* CuCo3 (R-3m): DFT (PBEsol) elastic stiffness constant C12 166.2 GPa, elastic stiffness constant C13 115.0 GPa, elastic stiffness constant C33 392.8 GPa, elastic stiffness constant C44 84.41 GPa, maximum local spin moment 1.669 Bohr magnetons, Poisson's ratio νH in the Hill approximation 0.307
* CoRuMnV (F-43m): DFT (PBEsol) elastic stiffness constant C12 191.7 GPa, elastic stiffness constant C44 120.6 GPa, maximum local spin moment 3.074 Bohr magnetons, Poisson's ratio νH in the Hill approximation 0.326, speed of sound (longitudinal, polycrystalline) 6.261 km s⁻¹, polycrystalline transverse sound velocity 3.179 km s⁻¹
* Hf2FeCu (P4/mmm): DFT (r2SCAN) elastic stiffness constant C12 99.87 GPa, elastic stiffness constant C13 105.0 GPa, elastic stiffness constant C33 204.3 GPa, elastic stiffness constant C44 44.33 GPa, maximum local spin moment 1.598 Bohr magnetons, Poisson's ratio νH in the Hill approximation 0.344
* RuCo2Ni (P-6m2): DFT (PBEsol) elastic stiffness constant C12 185.2 GPa, elastic stiffness constant C13 148.0 GPa, elastic stiffness constant C33 436.2 GPa, elastic stiffness constant C44 107.8 GPa, maximum local spin moment 1.325 Bohr magnetons, Poisson's ratio νH in the Hill approximation 0.290
* Rh2MnSc (Fm-3m): DFT (r2SCAN) elastic stiffness constant C12 114.3 GPa, elastic stiffness constant C44 73.49 GPa, maximum local spin moment 4.018 Bohr magnetons, Poisson's ratio νH in the Hill approximation 0.306, speed of sound (longitudinal, polycrystalline) 5.495 km s⁻¹, polycrystalline transverse sound velocity 2.904 km s⁻¹
* HgMnTe2 (R-3m): DFT (PBEsol) elastic stiffness constant C12 17.46 GPa, elastic stiffness constant C13 32.32 GPa, elastic stiffness constant C33 43.20 GPa, elastic stiffness constant C44 14.13 GPa, maximum local spin moment 3.260 Bohr magnetons, Poisson's ratio νH in the Hill approximation 0.340
* Pt2CoHf (I4/mmm): DFT (PBEsol) elastic stiffness constant C12 204.9 GPa, elastic stiffness constant C13 172.3 GPa, elastic stiffness constant C33 376.6 GPa, elastic stiffness constant C44 125.7 GPa, maximum local spin moment 1.403 Bohr magnetons, Poisson's ratio νH in the Hill approximation 0.300
* Pt2CoZr (I4/mmm): DFT (PBEsol) elastic stiffness constant C12 199.8 GPa, elastic stiffness constant C13 164.3 GPa, elastic stiffness constant C33 365.2 GPa, elastic stiffness constant C44 118.8 GPa, maximum local spin moment 1.397 Bohr magnetons, Poisson's ratio νH in the Hill approximation 0.301
* CoRh2Ru (R-3m): DFT (r2SCAN) elastic stiffness constant C12 165.3 GPa, elastic stiffness constant C13 136.1 GPa, elastic stiffness constant C33 502.1 GPa, elastic stiffness constant C44 54.91 GPa, maximum local spin moment 2.114 Bohr magnetons, Poisson's ratio νH in the Hill approximation 0.351
* Ni2CoMn (I4/mmm): DFT (PBEsol) elastic stiffness constant C12 176.2 GPa, elastic stiffness constant C13 150.6 GPa, elastic stiffness constant C33 340.3 GPa, elastic stiffness constant C44 150.1 GPa, maximum local spin moment 2.542 Bohr magnetons, Poisson's ratio νH in the Hill approximation 0.275
* PdCoFeMn (P4mm): DFT (r2SCAN) (remark: doubtful: it relaxed to a cell whose proportions differ from the given one's by over 8%) elastic stiffness constant C12 104.1 GPa, elastic stiffness constant C13 129.8 GPa, elastic stiffness constant C33 191.3 GPa, elastic stiffness constant C44 112.8 GPa, maximum local spin moment 3.856 Bohr magnetons, Poisson's ratio νH in the Hill approximation 0.290
* CoMoNb2 (Fm-3m): DFT (r2SCAN) elastic stiffness constant C12 140.2 GPa, elastic stiffness constant C44 82.00 GPa, maximum local spin moment 1.485 Bohr magnetons, Poisson's ratio νH in the Hill approximation 0.314, speed of sound (longitudinal, polycrystalline) 5.896 km s⁻¹, polycrystalline transverse sound velocity 3.070 km s⁻¹
* PtCo (P-3m1): DFT (PBEsol) elastic stiffness constant C12 183.0 GPa, elastic stiffness constant C13 157.6 GPa, elastic stiffness constant C33 399.5 GPa, elastic stiffness constant C44 50.33 GPa, maximum local spin moment 1.890 Bohr magnetons, Poisson's ratio νH in the Hill approximation 0.339; vs lab value: PtCo (CuAuI type, P4/mmm): ordered moment = 1.6 μB (for Co, ordered)
* MnAu2Ga (Fm-3m): DFT (r2SCAN) elastic stiffness constant C12 116.6 GPa, elastic stiffness constant C44 37.39 GPa, maximum local spin moment 4.267 Bohr magnetons, Poisson's ratio νH in the Hill approximation 0.446
* MnRuNiGa (F-43m): DFT (PBEsol) elastic stiffness constant C12 177.4 GPa, elastic stiffness constant C44 122.3 GPa, maximum local spin moment 3.139 Bohr magnetons, Poisson's ratio νH in the Hill approximation 0.322, speed of sound (longitudinal, polycrystalline) 5.843 km s⁻¹, polycrystalline transverse sound velocity 2.994 km s⁻¹
* NiCoMn2 (I-4m2): DFT (PBEsol) (remark: doubtful) elastic stiffness constant C12 176.8 GPa, elastic stiffness constant C13 126.9 GPa, elastic stiffness constant C33 272.7 GPa, elastic stiffness constant C44 167.8 GPa, maximum local spin moment 2.384 Bohr magnetons, Poisson's ratio νH in the Hill approximation 0.230
* IrMnMoSi (F-43m): DFT (PBEsol) elastic stiffness constant C12 204.9 GPa, elastic stiffness constant C44 130.2 GPa, maximum local spin moment 2.523 Bohr magnetons, Poisson's ratio νH in the Hill approximation 0.313, speed of sound (longitudinal, polycrystalline) 5.976 km s⁻¹, polycrystalline transverse sound velocity 3.117 km s⁻¹
* ScMnPt2 (I4/mmm): DFT (PBEsol) elastic stiffness constant C12 119.6 GPa, elastic stiffness constant C13 146.3 GPa, elastic stiffness constant C33 266.5 GPa, elastic stiffness constant C44 92.15 GPa, maximum local spin moment 3.817 Bohr magnetons, Poisson's ratio νH in the Hill approximation 0.309
* RuTi3 (Fm-3m): DFT (PBEsol) elastic stiffness constant C12 109.8 GPa, elastic stiffness constant C44 40.83 GPa, maximum local spin moment 0.540 Bohr magnetons, Poisson's ratio νH in the Hill approximation 0.360, speed of sound (longitudinal, polycrystalline) 5.463 km s⁻¹, polycrystalline transverse sound velocity 2.555 km s⁻¹
* VMgN2 (R-3m): DFT (PBEsol) elastic stiffness constant C12 86.11 GPa, elastic stiffness constant C13 119.1 GPa, elastic stiffness constant C33 466.0 GPa, elastic stiffness constant C44 150.8 GPa, maximum local spin moment 0.128 Bohr magnetons, Poisson's ratio νH in the Hill approximation 0.203
* SnCoRuMn (F-43m): DFT (r2SCAN) elastic stiffness constant C12 132.0 GPa, elastic stiffness constant C44 111.2 GPa, maximum local spin moment 3.562 Bohr magnetons, Poisson's ratio νH in the Hill approximation 0.287, speed of sound (longitudinal, polycrystalline) 5.362 km s⁻¹, polycrystalline transverse sound velocity 2.928 km s⁻¹
* IrRhCoNi (R3m): DFT (PBEsol) elastic stiffness constant C12 192.8 GPa, elastic stiffness constant C13 152.8 GPa, elastic stiffness constant C33 468.9 GPa, elastic stiffness constant C44 115.0 GPa, maximum local spin moment 1.681 Bohr magnetons, Poisson's ratio νH in the Hill approximation 0.281
* FeMnTi2 (P4/mmm): DFT (r2SCAN) (remark: doubtful) elastic stiffness constant C12 -9.94 GPa, elastic stiffness constant C13 -17.32 GPa, elastic stiffness constant C33 91.91 GPa, elastic stiffness constant C44 65.60 GPa, maximum local spin moment 1.744 Bohr magnetons, Poisson's ratio νH in the Hill approximation -0.071
* CrLaAs2 (R-3m): DFT (PBEsol) elastic stiffness constant C12 48.02 GPa, elastic stiffness constant C13 66.49 GPa, elastic stiffness constant C33 114.0 GPa, elastic stiffness constant C44 63.62 GPa, maximum local spin moment 2.832 Bohr magnetons, Poisson's ratio νH in the Hill approximation 0.275
* RuIr2Co (P4/mmm): DFT (PBEsol) elastic stiffness constant C12 116.4 GPa, elastic stiffness constant C13 225.7 GPa, elastic stiffness constant C33 508.0 GPa, elastic stiffness constant C44 254.6 GPa, maximum local spin moment 1.220 Bohr magnetons, Poisson's ratio νH in the Hill approximation 0.234
* Fe3As (Pm-3m): DFT (PBEsol) elastic stiffness constant C12 51.22 GPa, elastic stiffness constant C44 45.00 GPa, maximum local spin moment 2.126 Bohr magnetons, E_MCA (positive: easy axis, negative: easy plane) 0.000 meV per atom, magnetocrystalline anisotropy energy density (positive for an easy axis) 0.000 MJ/m³, orbital part of the moment on the most strongly magnetic element 0.050 Bohr magnetons
* CoFeMn2 (I-4m2): DFT (PBEsol) (remark: doubtful) elastic stiffness constant C12 183.6 GPa, elastic stiffness constant C13 142.4 GPa, elastic stiffness constant C33 326.9 GPa, elastic stiffness constant C44 205.1 GPa, maximum local spin moment 1.736 Bohr magnetons, Poisson's ratio νH in the Hill approximation 0.211
* Co2HfSc (P4/mmm): DFT (PBEsol) elastic stiffness constant C12 91.77 GPa, elastic stiffness constant C13 84.37 GPa, elastic stiffness constant C33 238.7 GPa, elastic stiffness constant C44 61.43 GPa, maximum local spin moment 0.722 Bohr magnetons, Poisson's ratio νH in the Hill approximation 0.289
* CoAg (P-3m1): DFT (PBEsol) elastic stiffness constant C12 128.8 GPa, elastic stiffness constant C13 95.25 GPa, elastic stiffness constant C33 250.0 GPa, elastic stiffness constant C44 39.50 GPa, maximum local spin moment 1.787 Bohr magnetons, Poisson's ratio νH in the Hill approximation 0.340
* Co3Mn (P-6m2): DFT (PBEsol) (remark: doubtful) elastic stiffness constant C12 181.3 GPa, elastic stiffness constant C13 113.7 GPa, elastic stiffness constant C33 483.0 GPa, elastic stiffness constant C44 127.5 GPa, maximum local spin moment 1.481 Bohr magnetons, Poisson's ratio νH in the Hill approximation 0.260; vs lab value: Co0.75Mn0.25 (alloy, Fm-3m): ordered moment = 0.6 μB (for Co, average moment)